## monoclinic Pt3Ta [No. 11]
hybrid DFT (HSE06) results
cell volume per atom: 15 A^3/atom
measured: volume = 15.35 Å³/atom (diffraction)